Simulation summary

r2SCAN run on rhombohedral NbKO3 in R3m, rhombohedral finished: electric field gradient (EFG) Vzz at potassium nuclei = 0.04 ×10²¹ V/m², electric field gradient asymmetry η at the potassium nucleus = 0.00, magnitude of CQ(K) = 0.058 MHz, highest K NQR frequency = 0.029 MHz, electric field gradient (EFG) Vzz at niobium nuclei = 2.08 ×10²¹ V/m², electric field gradient asymmetry η at the niobium nucleus = 0.00; vs experimental value: NbKO3 (Amm2): field gradient asymmetry 0.8 (for Nb)
r2SCAN run on Ca2TiPt7P3 in I-4m2 finished: electric field gradient (EFG) Vzz at calcium nuclei = -0.69 ×10²¹ V/m², electric field gradient asymmetry η at the calcium nucleus = 0.56, magnitude of CQ(Ca) = 0.680 MHz, highest Ca NQR frequency = 0.141 MHz, electric field gradient (EFG) Vzz at titanium nuclei = 0.37 ×10²¹ V/m², electric field gradient asymmetry η at the titanium nucleus = 0.00
r²SCAN+U run on PaUO4 in I41/amd finished: electric field gradient (EFG) Vzz at oxygen nuclei = 0.68 ×10²¹ V/m², electric field gradient asymmetry η at the oxygen nucleus = 0.92, magnitude of CQ(O) = 0.419 MHz, highest O NQR frequency = 0.112 MHz
r2SCAN run on TaNbNiP in P21/m finished: electric field gradient (EFG) Vzz at tantalum nuclei = -3.48 ×10²¹ V/m², electric field gradient asymmetry η at the tantalum nucleus = 0.56, magnitude of CQ(Ta) = 267 MHz, highest Ta NQR frequency = 55.2 MHz, electric field gradient (EFG) Vzz at niobium nuclei = -4.26 ×10²¹ V/m², electric field gradient asymmetry η at the niobium nucleus = 0.50
r2SCAN run on PtAgLiCl6 in P-31c, trigonal finished: electric field gradient (EFG) Vzz at chlorine nuclei = 27.1 ×10²¹ V/m², electric field gradient asymmetry η at the chlorine nucleus = 0.32, magnitude of CQ(Cl) = 53.6 MHz, highest Cl NQR frequency = 27.3 MHz
r²SCAN+rVV10 run on ordered Mg0.5Cd0.5Te in I-42d, tetragonal finished: electric field gradient (EFG) Vzz at magnesium nuclei = -0.054 ×10²¹ V/m², electric field gradient asymmetry η at the magnesium nucleus = 0.00, magnitude of CQ(Mg) = 0.260 MHz, highest Mg NQR frequency = 0.078 MHz, electric field gradient (EFG) Vzz at cadmium nuclei = 0.18 ×10²¹ V/m², electric field gradient asymmetry η at the cadmium nucleus = 0.00
r²SCAN+rVV10 run on C11H14N3O5P in P-1, triclinic finished: electric field gradient (EFG) Vzz at phosphorus nuclei = -6.44 ×10²¹ V/m², electric field gradient asymmetry η at the phosphorus nucleus = 0.83
r²SCAN+rVV10 run on InNaFr2Sb2 in Ibam, orthorhombic finished: electric field gradient (EFG) Vzz at francium nuclei = -7.80 ×10²¹ V/m², electric field gradient asymmetry η at the francium nucleus = 0.29, electric field gradient (EFG) Vzz at sodium nuclei = 0.75 ×10²¹ V/m², electric field gradient asymmetry η at the sodium nucleus = 0.15, magnitude of CQ(Na) = 1.87 MHz, highest Na NQR frequency = 0.941 MHz
r2SCAN run on TlCu2TaS4 in Ama2 finished: electric field gradient (EFG) Vzz at thallium nuclei = -4.41 ×10²¹ V/m², electric field gradient asymmetry η at the thallium nucleus = 0.10, electric field gradient (EFG) Vzz at tantalum nuclei = -10.7 ×10²¹ V/m², electric field gradient asymmetry η at the tantalum nucleus = 0.20, magnitude of CQ(Ta) = 822 MHz, highest Ta NQR frequency = 175 MHz
r2SCAN run on SrTiPt in P4/nmm finished: electric field gradient (EFG) Vzz at strontium nuclei = -0.73 ×10²¹ V/m², electric field gradient asymmetry η at the strontium nucleus = 0.00, magnitude of CQ(Sr) = 5.41 MHz, highest Sr NQR frequency = 0.902 MHz, electric field gradient (EFG) Vzz at titanium nuclei = 2.67 ×10²¹ V/m², electric field gradient asymmetry η at the titanium nucleus = 0.00
r2SCAN run on MgRh3(SO4)6 in R3 finished: electric field gradient (EFG) Vzz at magnesium nuclei = -0.46 ×10²¹ V/m², electric field gradient asymmetry η at the magnesium nucleus = 0.00, magnitude of CQ(Mg) = 2.20 MHz, highest Mg NQR frequency = 0.660 MHz
r2SCAN run on Mn2TbSi2 in I4/mmm, tetragonal finished: electric field gradient (EFG) Vzz at manganese nuclei = -0.86 ×10²¹ V/m², electric field gradient asymmetry η at the manganese nucleus = 0.92, magnitude of CQ(Mn) = 6.86 MHz, highest Mn NQR frequency = 1.84 MHz, electric field gradient (EFG) Vzz at silicon nuclei = 1.60 ×10²¹ V/m², electric field gradient asymmetry η at the silicon nucleus = 0.14
r²SCAN+rVV10 run on YPS4 in P-1, triclinic finished: electric field gradient (EFG) Vzz at yttrium nuclei = 3.64 ×10²¹ V/m², electric field gradient asymmetry η at the yttrium nucleus = 0.87, electric field gradient (EFG) Vzz at phosphorus nuclei = -2.03 ×10²¹ V/m², electric field gradient asymmetry η at the phosphorus nucleus = 0.30
r²SCAN+U run on Rb4Ac3PuO8 in R-3m finished: electric field gradient (EFG) Vzz at actinium nuclei = 48.6 ×10²¹ V/m², electric field gradient asymmetry η at the actinium nucleus = 0.27
r2SCAN run on AuPdSc2 in P4/mmm, tetragonal finished: electric field gradient (EFG) Vzz at scandium nuclei = 0.02 ×10²¹ V/m²
r2SCAN run on CaZrNi2As2 in P63/mmc finished: electric field gradient (EFG) Vzz at calcium nuclei = -0.50 ×10²¹ V/m², electric field gradient asymmetry η at the calcium nucleus = 0.00, magnitude of CQ(Ca) = 0.495 MHz, highest Ca NQR frequency = 0.106 MHz, electric field gradient (EFG) Vzz at zirconium nuclei = 0.66 ×10²¹ V/m², electric field gradient asymmetry η at the zirconium nucleus = 0.00
r2SCAN run on ZnAu3Th2 in Imm2, orthorhombic finished: electric field gradient (EFG) Vzz at thorium nuclei = 29.6 ×10²¹ V/m², electric field gradient asymmetry η at the thorium nucleus = 0.04, magnitude of CQ(Th) = 2227 MHz, highest Th NQR frequency = 668 MHz, electric field gradient (EFG) Vzz at zinc nuclei = 10.1 ×10²¹ V/m², electric field gradient asymmetry η at the zinc nucleus = 0.04
r2SCAN run on Ti2Pd9Au in P4/mmm finished: electric field gradient (EFG) Vzz at titanium nuclei = -0.10 ×10²¹ V/m², electric field gradient asymmetry η at the titanium nucleus = 0.00, magnitude of CQ(Ti) = 0.569 MHz, highest Ti NQR frequency = 0.122 MHz
r2SCAN run on Nb2Sc3C4 in C2/m, monoclinic finished: electric field gradient (EFG) Vzz at niobium nuclei = -16.9 ×10²¹ V/m², electric field gradient asymmetry η at the niobium nucleus = 0.51, magnitude of CQ(Nb) = 130 MHz, highest Nb NQR frequency = 21.3 MHz
r²SCAN+rVV10 run on Cu5Ge2Te7 in C2 finished: electric field gradient (EFG) Vzz at germanium nuclei = 4.36 ×10²¹ V/m², electric field gradient asymmetry η at the germanium nucleus = 0.07, magnitude of CQ(Ge) = 20.7 MHz, highest Ge NQR frequency = 3.44 MHz
r2SCAN run on MnCaSe2 in P-3m1, trigonal finished: electric field gradient (EFG) Vzz at calcium nuclei = -1.06 ×10²¹ V/m², electric field gradient asymmetry η at the calcium nucleus = 0.01, magnitude of CQ(Ca) = 1.04 MHz, highest Ca NQR frequency = 0.224 MHz, electric field gradient (EFG) Vzz at manganese nuclei = -0.155 ×10²¹ V/m², electric field gradient asymmetry η at the manganese nucleus = 0.10
r2SCAN run on Rb2KRhF6 in Fm-3m finished: electric field gradient (EFG) Vzz at rubidium nuclei = 0.00 ×10²¹ V/m², electric field gradient (EFG) Vzz at potassium nuclei = 0.00 ×10²¹ V/m², electric field gradient (EFG) Vzz at rhodium nuclei = 0.00 ×10²¹ V/m², electric field gradient (EFG) Vzz at fluorine nuclei = 13.1 ×10²¹ V/m², electric field gradient asymmetry η at the fluorine nucleus = 0.00
r2SCAN run on Ti3Ru4Ga in Pmmm finished: electric field gradient (EFG) Vzz at gallium nuclei = 2.84 ×10²¹ V/m², electric field gradient asymmetry η at the gallium nucleus = 0.56, magnitude of CQ(Ga) = 11.7 MHz, highest Ga NQR frequency = 6.16 MHz
r²SCAN+rVV10 run on PdTlKBr4 in Pmmm, orthorhombic finished: electric field gradient (EFG) Vzz at bromine nuclei = 34.6 ×10²¹ V/m², electric field gradient asymmetry η at the bromine nucleus = 0.09, magnitude of CQ(Br) = 258 MHz, highest Br NQR frequency = 129 MHz